{"formula": "CaCo2Si2", "sg": "I4/mmm", "xc": "r2SCAN+rVV10", "V/N [Å^3/atom]": 14.7}
{"formula": "NaIn2", "sg": "P63/mmc", "xc": "DFT-r2SCAN", "V/N [Å^3/atom]": 26.5}
{"formula": "CaMgPd2H6", "sg": "Fm-3m", "xc": "DFT-PBEsol", "V/N [Å^3/atom]": 9.4}
{"formula": "Sc5S6", "sg": "C2/m", "xc": "DFT-r2SCAN", "V/N [Å^3/atom]": 19.1}
{"formula": "CaCdSbBr", "sg": "P-3m1", "xc": "HSE06+D3", "V/N [Å^3/atom]": 29.0}
{"formula": "LiZnSi", "sg": "P-6m2", "xc": "DFT-r2SCAN", "V/N [Å^3/atom]": 15.2}
{"formula": "Cs2Sn2O3", "sg": "I4/mmm", "xc": "r2SCAN+rVV10", "V/N [Å^3/atom]": 25.5, "measured": "Cs2Sn2O3 (Pnma): volume = 26.63 Å³/atom (diffraction)"}
{"formula": "SrI2", "sg": "Pnnm", "xc": "r2SCAN+rVV10", "V/N [Å^3/atom]": 46.1, "measured": "SrI2 (Pbca): volume = 41.45 Å³/atom (diffraction)"}
{"formula": "WTeO5", "sg": "P21", "xc": "r2SCAN+rVV10", "V/N [Å^3/atom]": 13.7}
{"formula": "K2SnSe3", "sg": "Cmce", "xc": "r2SCAN+rVV10", "V/N [Å^3/atom]": 29.3}
{"formula": "NaSb3O4I2", "sg": "P1", "xc": "DFT-r2SCAN", "V/N [Å^3/atom]": 23.1}
{"formula": "NaTlSe2", "sg": "I4/mcm", "xc": "HSE06+D3", "V/N [Å^3/atom]": 24.0}
{"formula": "Ag2MgF4", "sg": "I4/mmm", "xc": "DFT-r2SCAN", "V/N [Å^3/atom]": 13.2}
{"formula": "Ti2SnO5", "sg": "P21/c", "xc": "DFT-r2SCAN", "V/N [Å^3/atom]": 13.4}
{"formula": "NaMgSb", "sg": "P4/nmm", "xc": "DFT-r2SCAN", "V/N [Å^3/atom]": 27.4, "measured": "volume = 27.57 Å³/atom (diffraction)"}
{"formula": "ordered K0.5Na0.5BiS2", "sg": "C2/m", "xc": "DFT-r2SCAN", "V/N [Å^3/atom]": 25.7}
{"formula": "BaLaNi3As3O", "sg": "P4/nmm", "xc": "DFT-r2SCAN", "V/N [Å^3/atom]": 18.9}
{"formula": "HfH3", "sg": "P63/mmc", "xc": "DFT-r2SCAN", "V/N [Å^3/atom]": 7.2}
{"formula": "dodecacalcium hepta-aluminate", "sg": "P1", "xc": "DFT-r2SCAN", "V/N [Å^3/atom]": 14.6}
{"formula": "SrMnBr6", "sg": "R-3", "xc": "r2SCAN+U+rVV10", "V/N [Å^3/atom]": 29.9}
{"formula": "potassium hexafluorobismuthate(V)", "sg": "Fm-3m", "xc": "DFT-r2SCAN", "V/N [Å^3/atom]": 24.8, "measured": "KBiF6 (P-4c2): volume = 17.33 Å³/atom (diffraction)"}
{"formula": "TiPN3", "sg": "Pmc21", "xc": "DFT-r2SCAN", "V/N [Å^3/atom]": 12.0}
{"formula": "Os2Ag3Al3", "sg": "P4/mmm", "xc": "DFT-r2SCAN", "V/N [Å^3/atom]": 15.1}
{"formula": "SnWO3F2", "sg": "P1", "xc": "DFT-r2SCAN", "V/N [Å^3/atom]": 15.9}
{"formula": "Zr5Rh3S", "sg": "P63/mcm", "xc": "DFT-r2SCAN", "V/N [Å^3/atom]": 18.4}
{"formula": "PdPtCd2", "sg": "P4/mmm", "xc": "DFT-r2SCAN", "V/N [Å^3/atom]": 17.0}
{"formula": "Cu2Ga2Se3S", "sg": "C2", "xc": "DFT-HSE06", "V/N [Å^3/atom]": 21.3}
{"formula": "diindium triselenide", "sg": "R3m", "xc": "r2SCAN+rVV10", "V/N [Å^3/atom]": 27.3, "measured": "volume = 27.25 Å³/atom (diffraction)"}
{"formula": "CaHI", "sg": "P4/nmm", "xc": "HSE06+D3", "V/N [Å^3/atom]": 22.1, "measured": "volume = 24.70 Å³/atom (diffraction)"}
{"formula": "BaAl2TeBr6", "sg": "P1", "xc": "r2SCAN+rVV10", "V/N [Å^3/atom]": 34.8}
{"formula": "Ba2BiPaO6", "sg": "P21/c", "xc": "DFT-HSE06", "V/N [Å^3/atom]": 17.3}
{"formula": "Li7AuN2", "sg": "Cmmm", "xc": "DFT-r2SCAN", "V/N [Å^3/atom]": 12.8}